First-principles data

## cubic Ru3Bi3O11 (Pn-3)
r2SCAN results
remark: may be too low, without LO-TO splitting
max. phonon frequency: 698 cm^-1

## orthorhombic Pd3SrO6 (Cmmm)
r2SCAN results
remark: may be too low, without LO-TO splitting
max. phonon frequency: 638 cm^-1

## monoclinic Na6MgS4O16 (P21/c)
r2SCAN results
max. phonon frequency: 1228 cm^-1
highest zone-center longitudinal optical phonon frequency: 1228 cm^-1
mean phonon frequency: 453 cm^-1
Debye temperature ΘD based on the mean phonon frequency ⟨ω⟩: 870 K
widest phononic band gap: 346 cm^-1
phonon zero-point energy EZP: 84.3 meV atom⁻¹

## KCo(HCO2)3 (P6322)
r²SCAN+U results
max. phonon frequency: 3034 cm^-1

## Ba3AlN3 (P63/m)
r2SCAN results
max. phonon frequency: 730 cm^-1
highest zone-center longitudinal optical phonon frequency: 730 cm^-1
mean phonon frequency: 253 cm^-1
Debye temperature ΘD based on the mean phonon frequency ⟨ω⟩: 485 K
widest phononic band gap: 173 cm^-1
phonon zero-point energy EZP: 47.0 meV atom⁻¹

## VSe (P63/mmc)
r2SCAN results
max. phonon frequency: 275 cm^-1
mean phonon frequency: 178 cm^-1
Debye temperature ΘD based on the mean phonon frequency ⟨ω⟩: 341 K
widest phononic band gap: 0 cm^-1
phonon zero-point energy EZP: 33.0 meV atom⁻¹
gravimetric heat capacity at constant volume (298 K): 0.360 J/g·K

## tetragonal potassium hexachloroniobate(IV) (P4/mnc)
r²SCAN+rVV10 results
remark: may be too low, without LO-TO splitting
max. phonon frequency: 363 cm^-1

## Th3P4-type La3Se4
r²SCAN+rVV10 results
max. phonon frequency: 170 cm^-1
mean phonon frequency: 114 cm^-1
Debye temperature ΘD based on the mean phonon frequency ⟨ω⟩: 218 K
widest phononic band gap: 8 cm^-1
phonon zero-point energy EZP: 21.2 meV atom⁻¹
gravimetric heat capacity at constant volume (298 K): 0.232 J/g·K
lab value: Debye temperature 201 K (calorimetric, low-temperature heat capacity)

## trigonal W2VSe2S4 (P3m1)
r²SCAN+rVV10 results
remark: has imaginary modes; may be too low, without LO-TO splitting
max. phonon frequency: 433 cm^-1

## triclinic V4CoCuO12 (P1)
r²SCAN+U results
max. phonon frequency: 1016 cm^-1
highest zone-center longitudinal optical phonon frequency: 1013 cm^-1
mean phonon frequency: 394 cm^-1
Debye temperature ΘD based on the mean phonon frequency ⟨ω⟩: 756 K
widest phononic band gap: 66 cm^-1
phonon zero-point energy EZP: 73.3 meV atom⁻¹

## hexagonal rubidium hexafluorotitanate (P63mc)
r2SCAN results
max. phonon frequency: 655 cm^-1
highest zone-center longitudinal optical phonon frequency: 655 cm^-1
mean phonon frequency: 240 cm^-1
Debye temperature ΘD based on the mean phonon frequency ⟨ω⟩: 460 K
widest phononic band gap: 156 cm^-1
phonon zero-point energy EZP: 44.6 meV atom⁻¹

## Lu2NiMnO6 (P21/c)
r²SCAN+U results
max. phonon frequency: 673 cm^-1
highest zone-center longitudinal optical phonon frequency: 662 cm^-1
mean phonon frequency: 353 cm^-1
Debye temperature ΘD based on the mean phonon frequency ⟨ω⟩: 678 K
widest phononic band gap: 0 cm^-1
phonon zero-point energy EZP: 65.7 meV atom⁻¹

## SrLaCrO4 (I4mm)
r²SCAN+U results
max. phonon frequency: 788 cm^-1
highest zone-center longitudinal optical phonon frequency: 725 cm^-1
mean phonon frequency: 308 cm^-1
Debye temperature ΘD based on the mean phonon frequency ⟨ω⟩: 590 K
widest phononic band gap: 29 cm^-1
phonon zero-point energy EZP: 57.2 meV atom⁻¹

## tetragonal MnAg2GeTe4 (I-42m)
r²SCAN+rVV10 results
remark: may be too low, without LO-TO splitting
max. phonon frequency: 227 cm^-1

## monoclinic NbS4 (C2/c)
r²SCAN+rVV10 results
max. phonon frequency: 541 cm^-1
mean phonon frequency: 263 cm^-1
Debye temperature ΘD based on the mean phonon frequency ⟨ω⟩: 505 K
widest phononic band gap: 137 cm^-1
phonon zero-point energy EZP: 49.0 meV atom⁻¹
gravimetric heat capacity at constant volume (298 K): 0.482 J/g·K

## monoclinic CuYCaTe3 (P21/m)
r²SCAN+rVV10 results
max. phonon frequency: 213 cm^-1
highest zone-center longitudinal optical phonon frequency: 213 cm^-1
mean phonon frequency: 115 cm^-1
Debye temperature ΘD based on the mean phonon frequency ⟨ω⟩: 221 K
widest phononic band gap: 0 cm^-1
phonon zero-point energy EZP: 21.4 meV atom⁻¹

## hexagonal molybdenum trioxide (P63)
r2SCAN results
max. phonon frequency: 986 cm^-1
mean phonon frequency: 413 cm^-1
Debye temperature ΘD based on the mean phonon frequency ⟨ω⟩: 791 K
widest phononic band gap: 233 cm^-1
phonon zero-point energy EZP: 76.7 meV atom⁻¹
gravimetric heat capacity at constant volume (298 K): 0.497 J/g·K
lab value: MoO3 (Pnma): Debye temperature 340 K (calorimetric, specific heat)

## BaSbBr (P21/m)
r²SCAN+rVV10 results
remark: may be too low, without LO-TO splitting
max. phonon frequency: 159 cm^-1

## Magnéli phase V5O9 (P-1)
r²SCAN+U results
remark: may be too low, without LO-TO splitting
max. phonon frequency: 735 cm^-1

## orthorhombic C2H8B2F6LiNO (Cmcm)
r²SCAN+rVV10 results
max. phonon frequency: 3726 cm^-1
highest zone-center longitudinal optical phonon frequency: 3726 cm^-1
mean phonon frequency: 979 cm^-1
Debye temperature ΘD based on the mean phonon frequency ⟨ω⟩: 1878 K
widest phononic band gap: 1390 cm^-1
phonon zero-point energy EZP: 182.1 meV atom⁻¹

## monoclinic InPd2Ca2 (C2/c)
r2SCAN results
max. phonon frequency: 206 cm^-1
mean phonon frequency: 126 cm^-1
Debye temperature ΘD based on the mean phonon frequency ⟨ω⟩: 241 K
widest phononic band gap: 0 cm^-1
phonon zero-point energy EZP: 23.4 meV atom⁻¹
gravimetric heat capacity at constant volume (298 K): 0.296 J/g·K

## cubic RhLaTe (F-43m)
r²SCAN+rVV10 results
max. phonon frequency: 174 cm^-1
highest zone-center longitudinal optical phonon frequency: 167 cm^-1
mean phonon frequency: 106 cm^-1
Debye temperature ΘD based on the mean phonon frequency ⟨ω⟩: 203 K
widest phononic band gap: 0 cm^-1
phonon zero-point energy EZP: 19.7 meV atom⁻¹

## rhombohedral WTa2Ba4O12 (R3m)
r2SCAN results
max. phonon frequency: 885 cm^-1
highest zone-center longitudinal optical phonon frequency: 885 cm^-1
mean phonon frequency: 313 cm^-1
Debye temperature ΘD based on the mean phonon frequency ⟨ω⟩: 601 K
widest phononic band gap: 36 cm^-1
phonon zero-point energy EZP: 58.2 meV atom⁻¹

## stannite-type FeCu2GeSe4
r2SCAN results
max. phonon frequency: 273 cm^-1
highest zone-center longitudinal optical phonon frequency: 269 cm^-1
mean phonon frequency: 154 cm^-1
Debye temperature ΘD based on the mean phonon frequency ⟨ω⟩: 296 K
widest phononic band gap: 7 cm^-1
phonon zero-point energy EZP: 28.7 meV atom⁻¹

## γ-Ca2SiO4 (Pnma)
r2SCAN results
max. phonon frequency: 1014 cm^-1
highest zone-center longitudinal optical phonon frequency: 1014 cm^-1
mean phonon frequency: 415 cm^-1
Debye temperature ΘD based on the mean phonon frequency ⟨ω⟩: 796 K
widest phononic band gap: 233 cm^-1
phonon zero-point energy EZP: 77.2 meV atom⁻¹

## orthorhombic osmium ditelluride (Pnnm)
r2SCAN results
max. phonon frequency: 237 cm^-1
highest zone-center longitudinal optical phonon frequency: 237 cm^-1
mean phonon frequency: 157 cm^-1
Debye temperature ΘD based on the mean phonon frequency ⟨ω⟩: 302 K
widest phononic band gap: 0 cm^-1
phonon zero-point energy EZP: 29.3 meV atom⁻¹

## pyrochlore Ru2Ca2O7
r2SCAN results
remark: may be too low, without LO-TO splitting
max. phonon frequency: 777 cm^-1

## C16H10CdN6S2 (P-1)
r²SCAN+rVV10 results
max. phonon frequency: 3207 cm^-1
highest zone-center longitudinal optical phonon frequency: 3207 cm^-1
mean phonon frequency: 996 cm^-1
Debye temperature ΘD based on the mean phonon frequency ⟨ω⟩: 1910 K
widest phononic band gap: 991 cm^-1
phonon zero-point energy EZP: 185.2 meV atom⁻¹

## rhombohedral Sn4AuNi2 (R-3m)
r2SCAN results
max. phonon frequency: 211 cm^-1
mean phonon frequency: 129 cm^-1
Debye temperature ΘD based on the mean phonon frequency ⟨ω⟩: 248 K
widest phononic band gap: 17 cm^-1
phonon zero-point energy EZP: 24.1 meV atom⁻¹
gravimetric heat capacity at constant volume (298 K): 0.213 J/g·K

## monoclinic bis(hydrazine)manganese(II) chloride (C2/m)
r²SCAN+rVV10 results
max. phonon frequency: 3475 cm^-1
highest zone-center longitudinal optical phonon frequency: 3475 cm^-1
mean phonon frequency: 1152 cm^-1
Debye temperature ΘD based on the mean phonon frequency ⟨ω⟩: 2209 K
widest phononic band gap: 1691 cm^-1
phonon zero-point energy EZP: 214.2 meV atom⁻¹

## cubic InDy3N (Pm-3m)
r2SCAN results
max. phonon frequency: 461 cm^-1
mean phonon frequency: 167 cm^-1
Debye temperature ΘD based on the mean phonon frequency ⟨ω⟩: 321 K
widest phononic band gap: 172 cm^-1
phonon zero-point energy EZP: 31.1 meV atom⁻¹
gravimetric heat capacity at constant volume (298 K): 0.188 J/g·K

## hexagonal AlZr5Sb3 (P63/mcm)
r2SCAN results
max. phonon frequency: 352 cm^-1
mean phonon frequency: 168 cm^-1
Debye temperature ΘD based on the mean phonon frequency ⟨ω⟩: 322 K
widest phononic band gap: 31 cm^-1
phonon zero-point energy EZP: 31.2 meV atom⁻¹
gravimetric heat capacity at constant volume (298 K): 0.249 J/g·K